First-principles data

crystal & symmetry & case & theory & remark & result & lab value \\
\hline
AgAuS₂ & No. 12 & - & PBEsol+D3(BJ) & - & enthalpy of formation -0.10 eV atom⁻¹ & - \\
Ti3Br2Cl4 & P3m1 & - & SevenNet-0+D3(BJ) (machine-learned potential) & - & volume per atom 21.0 Å^3/atom & - \\
C₁₂H₁₂Cl₄AuN₂ & No. 2 & - & rev-vdW-DF2 & doubtful: a missing or small moment may come from starting with too little spin, or none & DOS within ~0.4 eV of E_F 0.136 states/eV per atom & - \\
BaPtPb₃ & No. 107 & - & PBEsol & - & G_VRH 16.12 GPa; E_Hill 44.21 GPa; elastic stiffness constant C11 78.87 GPa; elastic stiffness constant C12 45.38 GPa; elastic stiffness constant C13 47.39 GPa; elastic stiffness constant C33 78.79 GPa & - \\
LiNbO3-type ZnSnO₃ & - & (112̄0) plane strained biaxially by +1.5% & PBEsol+D3(BJ) & - & calculated E_g 1.18 eV & unstrained ZnSnO3 (R3c): band gap 3.4 eV \\
Y₃ScGeBiSe₂ & No. 6 & - & r2SCAN & - & calculated density 6.109 g/cm³; average distance from each atom to its closest neighbor 2.865 Å; a-axis length 7.160 Å; length of lattice vector b 4.165 Å; unit-cell parameter c 7.238 Å; lattice parameter β (conventional cell) 108.9 ° & - \\
Al₃Ga₂P₂As₃ & No. 8 & - & SevenNet-0 (machine-learned potential) & - & volume per atom 22.4 Å^3/atom & - \\
Pt₂AuSn₄ & No. 166 & - & OFR2 & - & volume per atom 21.7 Å^3/atom & - \\
LaCu₂AsP & No. 42 & - & LDA & doubtful: it includes the strain energy of another functional's geometry & energy relative to the Cmcm ordering -0.300 meV per atom & - \\
TaAsSe & Immm & - & PBEsol & - & enthalpy of formation -0.57 eV atom⁻¹ & - \\
Pt6PbAl & P4/mmm & - & r2SCAN & - & enthalpy of formation -0.43 eV atom⁻¹ & - \\
Mg₃RuPd₂Sn₃ & No. 189 & - & r2SCAN & - & volume per atom 18.6 Å^3/atom & - \\
Cs₃NbO₄ & No. 121 & - & HSE06 & - & volume per atom 27.8 Å^3/atom & - \\
AlB2-type CrB₂ & No. 191 & - & PBEsol & - & net spin moment 0.21 Bohr magnetons per atom & - \\
KAlSiO₄ & No. 82 & (001) plane strained biaxially by -1.5% & HSE06 & - & volume per atom 15.2 Å^3/atom & unstrained KAlSiO4 (P63): volume 14.35 Å³/atom (diffraction) \\
Pb3Cd3SSe5 & P3m1 & - & HSE12s & - & calculated minimum direct band gap 1.973 eV & - \\
Hf2GeSiO8 & I-4 & +0.5% biaxial strain in the (001) plane & PBEsol & doubtful & direction-averaged hole mass m_h (harmonic mean) 1.434 m_0 & - \\
Zr₂AuIn₃ & No. 166 & in the Zr₂AuAl₃ lattice & SOGGA11 & - & DOS within ~0.2 eV of E_F 0.432 states/eV per atom & - \\
Ti₂InTe₄ & No. 10 & in the Zr₂InTe₄ lattice & PBEsol & - & incompressibility 20 GPa & - \\
NbTiMoS₆ & No. 156 & (0001) plane strained biaxially by -2% & HSE06+D3(BJ) & - & volume per atom 16.8 Å^3/atom & - \\
Pt₃Hg₅ & No. 65 & - & LDA & - & calculated E_g 0.00 eV & - \\
Mg2ZnCdO4 & C2/m & - & r2SCAN & doubtful & direction-averaged hole mass m_h (harmonic mean) 1.066 m_0 & - \\
SbSe & No. 44 & -4.5% equibiaxial strain in (010), other strain components zero & rev-vdW-DF2 & - & DOS within ~0.2 eV of E_F 0.142 states/eV per atom; energy relative to the unstrained structure 55.12 meV per atom; ⟨σ_∥⟩ (tension positive) -7.616 GPa & - \\
monoclinic ZrO₂ & - & uniaxially strained by -3% along [001] & MACE-MPA-0+D3(BJ) (machine-learned potential) & - & volume per atom 11.8 Å^3/atom & unstrained ZrO2 (P21/c): volume 11.74 Å³/atom (diffraction) \\